Q: What does DFT-PBE give for InGaO3 (P63/mmc) (under biaxial strain of +1.6% in the (0001) plane)?
A: The electron effective mass m* is 0.17 m0.

Q: What does DFT-r2SCAN give for TiNbN2 (P4/mmm) ((110) plane strained biaxially by +2.4%, remaining dimensions unchanged)?
A: The mean NN distance is 2.170 Å, the d_min(Ti–first shell) is 2.170 Å and the longest Ti bond length in the first coordination shell is 2.222 Å.

Q: What does DFT (LDA) give for TaNb3P4 (C2) (-2% axial strain in the [100] direction)?
A: The energy relative to the unstrained structure is 7.744 meV atom⁻¹ and the σ_uniaxial (tensile > 0) is -8.305 GPa.

Task: estimate the vdW-DF-cx result for YSc2AlN4 (Cmme) (remark: doubtful: it includes the strain energy of another functional's geometry).
Answer: configurational energy (I4/mmm ordering taken as zero) 25.47 meV atom⁻¹

Q: What does SevenNet-0 (machine-learned potential) give for PtCoNiSi6 (P3m1)?
A: The volume per atom is 14.0 A^3/atom.

Task: estimate the DFT-PBEsol result for GeSi15 (P3m1) (applied [0001]–[11-20] shear of +1.2%).
Answer: energy relative to the unstrained structure 0.424 meV atom⁻¹ and shear stress σs 0.560 GPa

Q: What does PW91 give for cubic SrTiO3 (Pm-3m) (external pressure of 3 GPa) (remark: doubtful)?
A: The harmonic average of the effective mass of holes over crystal directions is 1.108 m0.

As measured, Ru2FeSn (Fm-3m) has a volume of 14.91 Å³/atom (diffraction).
Q: What does DFT-PBE give for L21 Ru2FeSn?
A: The volume per atom is 15.0 A^3/atom.

Q: What does DFT-r2SCAN give for Zn5S4Se (I-4m2) (under biaxial strain of -1.2% in the (001) plane)?
A: The strain perpendicular to the (001) plane is 1.438 %.

Q: What does DFT-PBE give for Pb3Hf2SnO9 (P4mm)?
A: The theoretical VBM–CBM gap is 2.35 eV.

Task: estimate the DFT-r2SCAN result for rock-salt KF (under biaxial strain of +0.8% in the (001) plane).
Answer: frequency of the lowest Γ-point optical mode (negative values denote imaginary frequencies) 184.7 cm⁻¹

As measured, unstrained PVO4 (Cmcm) has a volume of 10.65 Å³/atom (diffraction).
Task: estimate the DFT-PBEsol result for CrVO4-type PVO4 (Cmcm) (under biaxial strain of -2.25% in the (001) plane).
Answer: volume per atom 10.4 A^3/atom

Task: estimate the DFT-PBEsol result for Cr2Te3 (P-31c) ((0001) plane strained biaxially by +3%, remaining dimensions unchanged) (remark: doubtful).
Answer: energy relative to the unstrained structure 15.14 meV atom⁻¹

Task: estimate the DFT-PBE result for Ti3V3C2N4 (C2/m) (under biaxial strain of +1.2% in the (001) plane).
Answer: average DOS within approximately ±0.4 eV of the Fermi level 0.522 states/eV per atom, energy relative to the unstrained structure 4.517 meV atom⁻¹ and ⟨σ∥⟩ (tension positive) 6.494 GPa

Q: What does DFT-r2SCAN give for Cs2Zn3ZrF12 (R-3m) (under biaxial strain of +2.4% in the (0001) plane) (remark: doubtful)?
A: The c is 18.97 Å, the longest Zn bond length in the first coordination shell is 2.127 Å and the strain perpendicular to the (0001) plane is -1.887 %.

Q: What does DFT-PBEsol give for Cd2ZnS2Se (I-4m2) (under biaxial strain of +1% in the (001) plane)?
A: The lattice parameter a is 4.091 Å, the c is 17.20 Å, the ρ_calc is 4.998 g/cm³, the mean NN distance is 2.462 Å, the d_min(Zn–first shell) is 2.368 Å and the longest Zn bond length in the first coordination shell is 2.368 Å.